Sr2GeO4 (Ama2, #40), -3% equibiaxial strain in (010) by hybrid DFT (HSE06) => calculated minimum direct energy gap 4.907 eV
mercury copper oxide HgCu3O2 (P2, #3) by HSE12 => calculated minimum direct energy gap 0.870 eV
alpha-B (R-3m) by DD-RSH-CAM => calculated minimum direct energy gap 2.520 eV [lab value: B (amorphous): smallest direct gap = 1.38 eV (film, from spectral dependence of imaginary permittivity, optical constants)]
SnGe3Se4 (Pm) by GW (G0W0 from PBEsol) => calculated minimum direct energy gap 1.284 eV
aluminum gallium oxide Al3GaO6 (Pc, #7), +1% uniaxial deformation along [010] by HISS => calculated minimum direct energy gap 7.552 eV [lab value: Al3GaO6 (alloy, R-3c): band gap = 7.88 eV (film, XPS energy-loss onset)]
lutetium copper selenide LuCuSe2 (Pnma, #62), lattice parameters set to ScCuSe2 values by AM05 => calculated minimum direct energy gap 1.174 eV
PtCaAs2O8 (C2/m, #12) by LMBJ => calculated minimum direct energy gap 3.013 eV
indium aluminum arsenide InAl3As4 (P3m1, #156), lattice parameters set to InAl3P4 values by DSH => calculated minimum direct energy gap 2.239 eV
MgP2O6 (P-31m) by hybrid DFT (HSE06) => calculated minimum direct energy gap 8.608 eV
cadmium zinc selenide CdZn4Se5 (R3m, #160), -0.75% equibiaxial strain in (0001) by revM11 (remark: doubtful: the k-mesh, or the interpolation on it, may be too coarse) => calculated minimum direct energy gap 7.645 eV [lab value: Cd0.2Zn0.8Se (alloy, zincblende, F-43m): band gap = 2.37 eV (film, 300 K, spectroscopic ellipsometry)]
RbLiTa2O6 (Pmm2) by TASK => calculated minimum direct energy gap 3.353 eV
YSH (P63/mmc, #194), -2% equibiaxial strain in (11-20) by SCAN0 => calculated minimum direct energy gap 3.768 eV, E(ε) − E(0) 9.714 meV atom⁻¹, average in-plane stress (tensile positive) -4.885 GPa
HgNa2SiS2Se2 (Fmm2, #42) by hybrid DFT (HSE06) => calculated minimum direct energy gap 2.199 eV
hexagonal perovskite NiBaO3, +2% equibiaxial strain in (0001) by mBJ => calculated minimum direct energy gap 2.708 eV
thallium scandium fluoride TlScF6 (R-3, #148), at 20 GPa by MN15-L => calculated minimum direct energy gap 5.372 eV
zinc zirconium oxide Zn2ZrO4 (Pbam, #55) by DFT-PBEsol => calculated minimum direct energy gap 2.684 eV
tetragonal WO3 (P4/ncc, #130) by DSH => calculated minimum direct energy gap 3.013 eV [lab value: WO3 (P21/c): smallest direct gap = 3.5 eV (direct optical gap, photoelectrochemical)]
Cd3Zn2S4Te (R3m) by hybrid DFT (HSE06) => calculated minimum direct energy gap 1.159 eV
Ga2Tl2Se3Te (R3m, #160) by HSE06+D3(BJ) => calculated minimum direct energy gap 0.527 eV
zinc aluminum tin nitride ZnAl2SnN4 (I-4, #82), lattice parameters set to ZnGa2SnN4 values by revPBE0 => calculated minimum direct energy gap 3.457 eV
BeZn3Se2Te2 (Pmm2), at 4.5 GPa by HISS+SOC => calculated minimum direct energy gap 2.697 eV
Y3CuN2S2 (P-4m2, #115) by DFT (r2SCAN) => calculated minimum direct energy gap 1.189 eV
magnesium aluminum sulfide MgAl2S4 (R-3m, #166) by HSE06+D3(BJ) => calculated minimum direct energy gap 3.141 eV [lab value: MgAl2S4 (Pnma): band gap = 4.14 eV (single crystal, 300 K, optical energy gap)]
beta-ZrBaF6 by DD-RSH-CAM => calculated minimum direct energy gap 12.62 eV